First-principles data

| compound | symmetry | case | experimental value | theory | remark | result |
|---|---|---|---|---|---|---|
| Zr₃HfO₈ | #71 | - | - | SevenNet-l3i5+D3(BJ) (machine-learned potential) | without LO-TO splitting | highest zone-center phonon 769 cm⁻¹ |
| TiZrPb₂O₆ | #99 | ε_[100] = -1%, uniaxial | - | DFT-PBE | - | energy relative to the unstrained cell 0.262 meV/atom; uniaxial stress, positive in tension -0.817 GPa |
| ZnAg | #227 | cell parameters taken from AgCd | unstrained ZnAg (phase not stated): band gap 0 eV (metallic, no gap) | LDA (VWN) | - | theoretical band gap 0.0 eV |
| SiTe₂ | #72 | - | - | DFT (LDA) | - | theoretical band gap 0.0 eV |
| MoTaSSe₃ | #156 | - | - | PBE+D3(BJ) | - | formation energy -0.8 eV per atom |
| AgYS₂O₈ | #38 | - | - | MACE-MPA-0 (machine-learned potential) | - | lowest optical phonon at the zone centre (negative if imaginary) -37.21 cm⁻¹ |
| SnRuSr₂O₆ | #12 | (100) biaxial strain, ε = +1% | - | DFT-PBE | - | magnetic moment 0.2 μB per atom |
| MoW₂TaS₈ | #25 | - | - | DFT-PBE | - | density of states within about 0.4 eV of the Fermi level 0.216 states/eV per atom |
| AlTa₃C₂ MAX phase | - | (101̄0) biaxial strain, ε = +1.5% | - | LAK | - | density of states within about 0.4 eV of the Fermi level 0.165 states/eV per atom |
| CuNiTi₂ | #11 | ε_[001] = +0.75%, uniaxial | - | DFT-r2SCAN | - | density of states within about 0.2 eV of the Fermi level 0.623 states/eV per atom |
| layered RhLiO₂ | - | - | - | MACE-MPA-0 (machine-learned potential) | - | shear modulus (Hill average) 41.39 GPa; Young's modulus (Hill average) 111.2 GPa; elastic constant C11 205.9 GPa; elastic constant C12 115.6 GPa; elastic constant C13 69.32 GPa; elastic constant C33 167.8 GPa |
| rutile SnO₂ | #136 | ε_[100] = -1%, uniaxial | unstrained SnO2 (rutile, P42/mnm): band gap 3.5 eV | HSE06@PBE | - | theoretical smallest direct gap 2.745 eV |
| K₂SeBr₆ | #225 | ε_[110] = +0.5%, uniaxial | - | PBE0 | - | theoretical band gap 3.1 eV |
| ZrRbCsBr₃I₃ | #5 | - | - | DFT-PBEsol | doubtful | electron effective mass 1.26 electron masses |
| Ru₃LiSi₂ | #191 | cell parameters taken from YRu₃Si₂ | - | DFT-PBEsol | - | theoretical band gap 0.0 eV |
| PdCrO2 | C2/m | -1.5% biaxial strain in the (010) plane | - | DFT-PBE | - | volume 11 Å³ per atom |
| Ta2O5 | Pmmn | - | Ta2O5 (Amm2): band gap 4.0 eV (powder, diffuse reflectance) | DFT-PBE | - | theoretical smallest direct gap 2.892 eV |
| Al₄Ga₄P₇Sb | #6 | - | - | GFN1-xTB (tight binding) | - | lowest optical phonon at the zone centre (negative if imaginary) 34.67 cm⁻¹ |
| TaSbO₅ | #107 | at 7.5 GPa | - | DFT-PBE | - | theoretical band gap 2.2 eV |
| CoSb₃ skutterudite | - | ε_[111] = +0.5%, uniaxial | unstrained CoSb3 (skutterudite, Im-3): a = 9.034 Å (298 K), density 7.64 g/cm³ (298 K, X-ray density) | DFT-r2SCAN | - | lattice constant a 9.059 Å; density 7.580 g/cm³; mean distance to the nearest neighbour 2.525 Å; shortest distance from Sb to its first shell of neighbours 2.524 Å; longest distance from Sb to its first shell of neighbours 2.531 Å; mean transverse strain -0.119 % |
| Al₂Sc₃N₅ | #12 | (100) biaxial strain, ε = -1.5% | - | PET-OMAD-S (machine-learned potential) | - | volume 10 Å³ per atom |
| Ga₄In₂Se₃S₃ | - | ultrathin sheet, uniaxial ε = +3% along the shortest lattice translation | - | HSE06@PBE | doubtful | ionization energy 6.4 eV |
| Sn₂AsBr | #38 | ε_[100] = -1.5%, uniaxial | - | rev-vdW-DF2 | - | mean Fermi velocity 4.446 10⁵ m/s; energy relative to the unstrained cell 0.883 meV/atom; uniaxial stress, positive in tension -0.542 GPa |
| InScYN₃ | #65 | - | - | DFT-PBE | - | density 6.083 g/cm³; mean distance to the nearest neighbour 2.273 Å; lattice constant a 4.747 Å; lattice constant b 14.01 Å; lattice constant c 4.771 Å |